Q: What does HSE06 give for In2Ga3As5 in #44?
A: The formation energy per atom is -0.41 eV atom⁻¹.

Q: What does PBEsol+D3(BJ) give for anticotunnite Li2O (-0.75% uniaxial deformation along [001]) (remark: doubtful)?
A: The hole effective mass m_h* harmonically averaged over directions is 1.496 m₀.

Task: estimate the r²SCAN+rVV10 result for Ge2H12B2N2 in #14 (remark: doubtful).
Answer: hole effective mass m_h* harmonically averaged over directions 2.151 m₀

In the lab, unstrained HfPd2In (Heusler, Fm-3m) shows a band gap of 0 eV (a metal, no gap).
Task: estimate the MS-PBEl result for HfPd2In in #123 (+1.5% uniaxial deformation along [100]).
Answer: computed E_gap 0.00 eV

Task: estimate the HSE06 result for VCo2Ge in Fm-3m.
Answer: average volume per atom 11.8 A^3/atom

When ZrGeO4 (I41/a) is measured, the volume is 10.41 Å³/atom (diffraction).
Task: estimate the optPBE-vdW result for ZrGeO4 in #8.
Answer: average volume per atom 13.4 A^3/atom

Q: What does HSE12s give for CrMo2O8 in #164?
A: The magnetic moment per atom is 0.18 μ_B/atom.

Task: estimate the BEEF-vdW result for Hf2Ti2Mn3Ir in #47.
Answer: magnetic moment per atom 0.13 μ_B/atom

Q: What does PET-OMAD-S (machine-learned potential) give for Cs2BaSrTe2F2 in P4mm?
A: The average volume per atom is 31.5 A^3/atom.

Task: estimate the MACE-MPA-0 (machine-learned potential) result for Ga4Al3As3Sb4 in #160.
Answer: single-crystal elastic constant C44 23.43 GPa, Poisson's ratio (Hill) 0.286, H_V (empirical estimate) 4.045 GPa, polycrystalline P-wave velocity 4.363 km/s, polycrystalline transverse sound velocity 2.390 km/s and elastic Debye temperature θ_D 264.1 K

Q: What does SevenNet-0 (machine-learned potential) give for VPd3 in P63/mmc?
A: The formation energy per atom is -0.25 eV atom⁻¹.

Q: What does HSE06 give for B2SbAs in #115?
A: The computed E_g^dir is 1.168 eV, the modulus of rigidity (Hill average) is 111.6 GPa, the Young's modulus E in the Hill approximation is 258.4 GPa, the single-crystal elastic constant C11 is 286.0 GPa, the single-crystal elastic constant C12 is 23.11 GPa and the single-crystal elastic constant C13 is 66.64 GPa.

Task: estimate the PET-OMat-S (machine-learned potential) result for TiMoSi2C4 in #156.
Answer: single-crystal elastic constant C44 41.84 GPa, Poisson's ratio (Hill) 0.327, polycrystalline P-wave velocity 8.088 km/s, polycrystalline transverse sound velocity 4.098 km/s and elastic Debye temperature θ_D 601.4 K

Task: estimate the MS-B86bl result for CoPtNi2Cu4 in I4mm.
Answer: magnetic moment per atom 0.35 μ_B/atom

Q: What does evGW@r²SCAN give for Mg4SeSTe2 in #5?
A: The computed E_gap is 4.27 eV.

Q: What does PET-OMAD-S (machine-learned potential) give for Sr2AgBi in Fm-3m?
A: The elastic Debye temperature θ_D is 184.7 K.